Ni2CoNdB4 (space group #6) was studied in SevenNet-l3i5 (machine-learned potential), where its lowest optical phonon at the zone centre (negative if imaginary) equals 111.8 cm⁻¹.
hafnium silicate (space group #26) was studied in DFT (PBEsol) (remark: doubtful: it includes the strain energy of another functional's geometry), where its energy of formation equals -3.01 eV/atom. Experimentally, HfSiO4 (hafnon (zircon structure), I41/amd) has a formation enthalpy of -2050.6 kJ/mol (298 K, drop solution calorimetry).
Within AM05, AlCuRbN2 (space group #115) (+0.5% biaxial strain parallel to (001)) is found to have a net moment of 0.10 μB/atom.
Within SevenNet-l3i5+D3(BJ) (machine-learned potential), Ti3SiO8 (space group #65) is found to have a volume of 9.8 Å³/atom.
Within DFT (PBE), half-Heusler yttrium platinum bismuthide (uniaxial strain ∥ [111]: +2%, transverse dimensions constant) (remark: without LO-TO splitting) is found to have a top optical phonon of 149 cm-1.
Within PBE+rVV10L, ordered SrZr0.5Hf0.5O3 (space group #225) is found to have a mean electron mass of 0.49 m_e.
spinel Rh2MgO4 (uniaxial strain ∥ [001]: -3%, transverse dimensions constant) was studied in DFT (PBEsol), where its mean distance to the nearest neighbour equals 1.990 Å, its shortest distance from O to its first shell of neighbours equals 1.975 Å and its longest distance from O to its first shell of neighbours equals 2.030 Å.
Ti2Ni (space group Fd-3m) (+1.2% uniaxial strain along [001]) was studied in DFT (PBEsol), where its volume equals 14.4 Å³/atom. As measured, unstrained Ti2Ni (Fd-3m) has a volume of 15.11 Å³/atom (diffraction).
Within DFT (PBEsol), Ti2Ni2N3F3 (space group #146) is found to have a net moment of 0.00 μB/atom.
Within PET-MAD-S 1.6 (machine-learned potential), Ga2NP (space group #156) is found to have an energy of formation of -0.31 eV/atom.
ordered LiTa0.5Nb0.5O3 (space group #148) was studied in HSE06@PBE, where its computed band gap equals 4.73 eV.
Within PBE+D3, Mg2CdZnO4 (space group I4/mmm) (remark: doubtful: it includes the strain energy of another functional's geometry) is found to have an energy of formation of -1.80 eV/atom.
Within TPSS, ordered Sc0.5In0.5N (space group #166) is found to have an energy of formation of -0.87 eV/atom.
Co2Pt3Ni3 (space group Pmmm) was studied in DFT (PBEsol), where its volume equals 12.3 Å³/atom.
Within DFT (PBE), tetragonal Ruddlesden-Popper Sr3Hf2O7 (space group I4/mmm) (+1.2% uniaxial strain along [110]) is found to have a mean transverse strain of -0.324 %.
Within r2SCAN+rVV10, CsCl-type FeCo (remark: doubtful: the cells may differ in a second way, such as a distortion that only some of them made, so their differences needn't come from the stated change) is found to have a net moment of 2.41 μB/atom. Measurements on FeCo (Pm-3m) find a saturation moment per atom of 2.4 μB (nearly complete atomic order).